crystal & space group & system & method & result & lab value \\
\hline
La3Ag2Au & Cmmm & - & DFT-r2SCAN & average atomic basin volume of lanthanum from Bader analysis 24.2 Å3; average atomic basin volume of silver from Bader analysis 29.8 Å3; average atomic basin volume of gold from Bader analysis 32.4 Å3 & - \\
Am2TiVO6 & C2/m & - & r2SCAN+U & density of states at the Fermi level with spin-orbit coupling 0.90 per eV per atom & - \\
LiN & Immm & - & DFT-r2SCAN & color coordinate L* 78; CIE a* 3; CIELAB b* (+ yellow, − blue) -2; C*ab 3 & - \\
Nb3Te2 & P2_1/m, no. 11 & - & DFT-r2SCAN & average atomic basin volume of niobium from Bader analysis 17.2 Å3; average atomic basin volume of tellurium from Bader analysis 30.7 Å3 & - \\
MnGa2S4 & P-42m & - & DFT-r2SCAN & formation energy -0.91 eV per atom & - \\
La2MnAuN & P4/mmm & - & DFT-r2SCAN & shortest Mn–N bond length 1.91 Å; shortest La–N bond length 2.65 Å; shortest La–Au bond length 3.27 Å & - \\
SrCo2Si2 & Cmcm & - & DFT-HSE06 & theoretical bandgap energy 0.00 eV & - \\
Sc2MgZn2 & P4/mbm & - & DFT-r2SCAN & intraband plasma frequency 3.51 eV; root mean square (RMS) electron velocity on the Fermi surface 3.98 ×10⁵ m/s; bulk resistivity × electron mean free path 16.6 ×10⁻¹⁶ Ω m²; ωp,min 2.65 eV; maximum plasma frequency 4.78 eV; product of resistivity and electron mean free path along the most favourable axis 9.00 ×10⁻¹⁶ Ω m² & - \\
CaLaNiRh & Amm2, no. 38 & - & DFT-r2SCAN & shortest Ni–Rh bond length 2.50 Å; shortest La–Ni bond length 3.00 Å; shortest Ca–Ni bond length 3.02 Å & - \\
TiTaRh2 & P4/mmm, no. 123 & - & DFT-r2SCAN & shortest Ta–Rh bond length 2.74 Å; shortest Ti–Rh bond length 2.74 Å & - \\
Cu2Fe3Sb(PO4)6 & P1, no. 1 & - & r2SCAN+U & mh* (8° from a) 6.3 m_e; hole effective mass mh* at 6° from the b* axis 17 m_e; mh* (21° from c*) 35 m_e & - \\
Sc4RhPd5 & C2/m, no. 12 & - & DFT-r2SCAN & average atomic basin volume of scandium from Bader analysis 10.3 Å3; average atomic basin volume of rhodium from Bader analysis 21.4 Å3; average atomic basin volume of palladium from Bader analysis 20.9 Å3 & - \\
SrAu5Si2 & Immm, no. 71 & - & DFT-r2SCAN & principal EFG component Vzz at the Sr site 2.60 ×10²¹ V/m²; Sr quadrupolar asymmetry parameter ηQ 0.78; size of the Sr NMR quadrupolar coupling CQ 19.1 MHz; highest-frequency Sr NQR line 3.03 MHz; principal EFG component Vzz at the Si site 3.57 ×10²¹ V/m²; Si quadrupolar asymmetry parameter ηQ 0.55 & - \\
Ca3PdPt6B2 & R-3m, no. 166 & - & DFT-r2SCAN & theoretical bandgap energy 0.00 eV & - \\
SrRh2Cu4 & I4/mmm & - & DFT-r2SCAN & Sr 4d partial density of states at the Fermi level per eV per Sr atom 0.40; Rh 4d partial density of states at the Fermi level per eV per Rh atom 0.85; Cu 3d partial density of states at the Fermi level per eV per Cu atom 0.15 & - \\
CaRuO3 & R-3 & - & DFT-r2SCAN & theoretical smallest direct gap 0.64 eV & - \\
K3NaCr2O8 & C2/c & - & DFT-r2SCAN & volume per atom 15.7 Å³/atom & volume 15.86 Å³/atom (diffraction) \\
Zn2PaPuO8 & Cmmm & - & DFT-HSE06 & theoretical smallest direct gap 2.26 eV & - \\
YIrGa4 & Pmma & 193Ir Mössbauer spectrum & DFT-r2SCAN & Ir isomer shift relative to Ir metal 0.13 mm/s & - \\
BaZr4(AsO4)6 & R-3 & - & DFT-r2SCAN & As 4p orbital occupancy per atom 1.1; centroid of the occupied As 4p PDOS (E_VBM = 0) -4.35 eV; O 2p orbital occupancy per atom 5.0; centroid of the occupied O 2p PDOS (E_VBM = 0) -1.92 eV & - \\
Ra2CaPoO6 & Fm-3m, no. 225 & - & DFT-r2SCAN & theoretical SOC-corrected minimum direct gap 2.13 eV & - \\
Mo(S2O5)(SO4) & Cc, no. 9 & - & r2SCAN+U & Weiss temperature -2.0 K & - \\
Ni5Ir & Amm2, no. 38 & - & DFT-r2SCAN & Ni 3d orbital occupancy per atom 8.8; occupied Ni 3d band center relative to the Fermi level -2.32 eV; Ir 5d orbital occupancy per atom 8.0; occupied Ir 5d band center relative to the Fermi level -3.90 eV & - \\
Y2CoRuZn & Imm2, no. 44 & - & DFT-r2SCAN & stiffness matrix element C11 155 GPa; stiffness matrix element C12 55.2 GPa; stiffness matrix element C13 92.0 GPa; stiffness matrix element C22 129 GPa; stiffness matrix element C23 74.0 GPa; stiffness matrix element C33 152 GPa & - \\